First-principles data

At the PBE level, Pt (Fm-3m) (+3% biaxial strain in the (001) plane) shows a (ρλ)_ab of 3.780 10⁻¹⁶ Ω m², a (ρλ)_c of 3.667 10⁻¹⁶ Ω m², an energy difference ΔE with respect to the unstrained lattice of 13.77 meV per atom and an average in-plane stress (σxx + σyy)/2 (tensile > 0) of 4.348 GPa.

According to PBEsol, V (Im-3m) (+0.5% biaxial strain in the (001) plane) has a calculated electronic band gap of 0.0 eV. Experimentally, unstrained V (Im-3m) has a band gap of 0 eV (a metal, no gap).

According to PET-MAD-S 1.6+D3(BJ) (machine-learned potential), MgZnSSe (P3m1) has an average volume per atom of 22 A^3/atom.

At the PBEsol level, the hafnium titanium niobium nitride Hf2TiNbN4 (I-4m2) shows a formation energy per atom of -1.7 eV per atom.

According to rigid-ion Morse (force field), ilmenite-type MgGeO3 (R-3) (at 8 GPa) has an average volume per atom of 10 A^3/atom. In the lab, MgGeO3 (R-3) at ambient pressure shows a volume of 9.67 Å³/atom (diffraction).

At the r2SCAN level, the calcium tin nitride CaSnN2 (R-3m) shows an electron band mass of 0.27 m_e.

According to r2SCAN, CaNiF3 (Pm-3m) has a formation energy per atom of -2.4 eV per atom.

According to PBEsol, lanthanum monohydride (LaH) (P63/mmc) has an average DOS within approximately ±0.2 eV of the Fermi level of 0.673 states/eV per atom, an average Fermi velocity of 3.307 10⁵ m/s, a ħω_p (directional average) of 3.755 eV, a basal-plane Drude plasma energy ħω_p of 3.812 eV, a Drude plasma energy ħω_p along the c axis of 3.637 eV and a ρ0λ averaged over transport directions of 13.75 10⁻¹⁶ Ω m².

At the SCAN level, Ca3AsCl3 (Pm-3m) (lattice parameters set to Ca3PCl3 values) shows a calculated electronic band gap of 2.1 eV.

According to PBEsol, aluminum diboride (AlB2) (P6/mmm) has an average volume per atom of 8 A^3/atom.

At the PBEsol level, In2AlP2Sb (I-4m2) shows an average volume per atom of 26 A^3/atom.

According to HSE06+D3(BJ), the strontium magnesium nitride SrMg2N2 (P-3m1) ((0001) in-plane biaxial strain of +0.8%) has a calculated electronic band gap of 2.9 eV.